[B3LYP] w-BN in P63mc, +2.4% uniaxial strain along [1-100]: computed minimum direct band gap = 9.842 eV [measured: BN (hexagonal layered, P63/mmc): smallest direct gap 6.36 eV (film, 300 K, photocurrent excitation spectroscopy)]
[GGA-PBEsol] Zn3S2Te in I-4m2, uniaxial [001] strain of -1.5% (remark: without LO-TO splitting): ω_max(Γ) = 302 cm^-1
[optB88-vdW] CdAlSbSe in R3m (remark: without LO-TO splitting): ω_max(Γ) = 329 cm^-1
[GGA-PBEsol] Ga3PO7 in R3m: highest zone-center phonon frequency of the computed cell = 1108 cm^-1
[PET-OMat-S (machine-learned potential)] Bi2InBaLi in I-4m2: polycrystalline shear modulus in the Voigt-Reuss-Hill approximation = 7.26 GPa, VRH Young's modulus = 20.19 GPa, second-order elastic constant C11 = 42.73 GPa, second-order elastic constant C12 = 17.61 GPa, second-order elastic constant C13 = 27.47 GPa, second-order elastic constant C33 = 57.69 GPa
[GGA-PBEsol] MgZnO2 in R3m, +2% biaxial strain in the (0001) plane (remark: without LO-TO splitting): ω_max(Γ) = 529 cm^-1
[LAK] W4MoTa3 in P4/mmm: formation enthalpy = -0.08 eV atom⁻¹
[SevenNet-0+D3(BJ) (machine-learned potential)] CdThNAs in R-3m, ε = +1.5% along [11-20], all other strain components zero: total energy per atom referenced to zero strain = 1.884 meV atom⁻¹, σ (uniaxial, tension positive) = 1.921 GPa